PET-OMAD-S (machine-learned potential) run on Ga₃In₂Mg₃ in No. 71 finished: V/N = 20 Å³/atom
optB86b-vdW run on NbAl₂Hf₂N₅ in No. 166 finished: DOS near EF (about ±0.2 eV) = 0.176 states/eV per atom
SevenNet-0 (machine-learned potential) run on ilmenite-type MgGeO₃ in No. 148, R3̄ atomic arrangement with 25% mixed pairs finished: V/N = 10 Å³/atom [lab value: MgGeO3 (R-3): volume 9.67 Å³/atom (diffraction)]
DFT-PBEsol run on Ru₆Nb₂Ta₃Hf in No. 99 (remark: without LO-TO splitting) finished: highest Γ-point phonon frequency = 215 cm-1
OFR2 run on C₆H₉N₃S₂ in No. 4, -3% biaxial strain parallel to (001) finished: calculated energy gap = 1.8 eV
BEEF-vdW run on Pt₃Rh₄ in No. 44 finished: DOS near EF (about ±0.2 eV) = 1.655 states/eV per atom
DFT-r2SCAN run on InNi₂CoSb in No. 187, under uniaxial strain of +1.5% in the [11̄00] direction, other dimensions fixed finished: ⟨dNN⟩ = 2.474 Å, shortest bond length from In to its first coordination sphere = 2.577 Å, longest In–neighbour distance in the first coordination sphere = 2.756 Å
DFT-HSE06 run on Na2Ba2UO2S4 in P-1, +3% biaxial strain in the (001) plane finished: calculated minimum direct band gap = 2.690 eV
MS1 run on CoFe7 in Fm-3m (remark: doubtful: the cells may be in different spin or electronic states, so their differences needn't come from the stated change) finished: DOS near EF (about ±0.2 eV) = 0.550 states/eV per atom, spin polarization near the Fermi level = -8.48 %, max. atomic spin moment ms = 0.954 μ_B
rev-vdW-DF2 run on Bi₂Cu₂O₂SSe in No. 99 finished: electron effective mass = 0.21 m_e
DFT-r2SCAN run on Au5Al2 in C2/c, on the lattice of Cd5Al2 finished: power reflection coefficient at 589 nm = 74.70 %, index of refraction n for 589 nm light = 1.456, extinction coefficient κ (λ = 589 nm) = 4.122, index of refraction n for 193 nm light = 1.205, extinction coefficient κ (λ = 193 nm) = 1.506
r2SCAN+SOC run on HfIn₂C in No. 194 finished: DOS near EF (about ±0.2 eV) = 0.816 states/eV per atom